At the MS-PBEl level, S₂SeSn₂Te [Cm] (remark: doubtful: it includes the strain energy of another functional's geometry) shows an E_f of -0.2 eV per atom.
According to DFT (PBEsol), NaInAs (sodium indium arsenide) [C2/m] (+1% biaxial strain in the (001) plane) has a distance from In to its farthest first-shell neighbor of 2.880 Å and a strain component in the direction normal to (001) of -1.404 %.
At the BLYP level, the Ca-Al-Ga compound Ca₂Al₃Ga₅ [Amm2] shows a near-Fermi-level density of states (DOS, window half-width ≈ 0.2 eV) of 0.231 states/eV per atom.
At the PET-OMat-S (machine-learned potential) level, ZrNbAg12Sb2 [I4/mmm] shows a mean atomic volume of 19 A^3/atom.
At the EAM (force field) level, the Mo-Co-Al compound Mo₂Co₃Al [Cmmm] (remark: doubtful: it relaxed to a cell whose proportions differ from the given one's by over 8%) shows a mean atomic volume of 14 A^3/atom.
At the PET-OMat-S (machine-learned potential) level, HgCdSTe [R3m] (+1% biaxial strain in the (0001) plane) (remark: without LO-TO splitting) shows a highest phonon wavenumber at q = 0 (without LO–TO splitting) of 239 cm^-1.
At the GAM level, Tl2MnSnTe4 [I-42m] shows a mean atomic volume of 38 A^3/atom. In experiments on it, the volume is 31.72 Å³/atom (175 K, diffraction).
At the SevenNet-0 (machine-learned potential) level, the Fe-Mn-Pt-Ni compound Fe₈Mn₃Pt₂Ni₃ [Amm2] (remark: doubtful: it relaxed to a cell whose proportions differ from the given one's by over 8%) shows a mean atomic volume of 12 A^3/atom.
At the HSE06+D3(BJ) level, Ta4SeS11 [Pm] (-1% biaxial strain in the (010) plane) shows a theoretical E_gap of 0.5 eV.
According to r2SCAN meta-GGA, Ti2Pt6B [Fm-3m] (on the lattice of Ti2Co6B) has an average nearest-neighbour interatomic distance of 2.048 Å and an average distance from the Pt site to the atoms in its nearest-neighbour shell of 1.896 Å.
At the SCAN+rVV10 level, C₂Cr₃N₃Ta₂ [P3m1] (-0.75% biaxial strain in the (0001) plane) shows a theoretical E_gap of 0.0 eV.
According to DFT (PBEsol), BaO₆SrTiZr [F4̄3m] (+3% uniaxial strain along [001]) has a mean atomic volume of 13 A^3/atom.
At the r2SCAN meta-GGA level, BrCINPPb₂ [Pm] shows an E_f of -0.4 eV per atom.
According to TASK, Pt4CoCuAl6 [I4/mmm] (-1% biaxial strain in the (001) plane) has a theoretical E_gap of 0.0 eV.
At the PBEsol+U level, barium plutonate (BaPuO₃) [Pm3̄m] shows a largest atomic spin magnetic moment of 4.202 μB.
At the HSE06 hybrid DFT level, Mn₃ZnGe₂ (manganese zinc germanide) [P6/mmm] shows a near-Fermi-level density of states (DOS, window half-width ≈ 0.2 eV) of 0.298 states/eV per atom, a spin polarization P close to the Fermi level of -9.72 % and a largest atomic spin magnetic moment of 3.128 μB.
At the HSE06 hybrid DFT level, MgBr2 [Fm-3m] shows a theoretical minimum direct energy gap of 3.538 eV. In the lab, MgBr2 (P-3m1) shows a band gap of 8.2 eV.
At the HSE06 hybrid DFT level, Pt3Ni3Zn2 [Pmmm] shows an E_f of -0.4 eV per atom.
At the PBEsol+D3(BJ) level, the Cu-In-Bi compound CuIn₂Bi [R3m] (+2.4% biaxial strain in the (0001) plane) shows a near-Fermi-level density of states (DOS, window half-width ≈ 0.2 eV) of 0.431 states/eV per atom and an average Fermi velocity of 9.097 10⁵ m/s.
At the vdW-DF-cx level, SrRhCuGe₂ (strontium rhodium copper germanide) [I4̄m2] shows a theoretical E_gap of 0.0 eV.
According to PET-MAD-S 1.6 (machine-learned potential), C₃NV₆ [R3] has a mean atomic volume of 10 A^3/atom.
According to DFT (PBEsol), SbGaN2 [R-3m] has a theoretical E_gap of 0.0 eV.
At the MACE-MPA-0 (machine-learned potential) level, Hf2Sn [I4/mmm] (remark: without LO-TO splitting) shows a highest phonon wavenumber at q = 0 (without LO–TO splitting) of 120 cm^-1.
At the r2SCAN meta-GGA level, SnSi3O8 [C2] (+3% biaxial strain in the (001) plane) shows an average electron effective mass of 0.75 mₑ.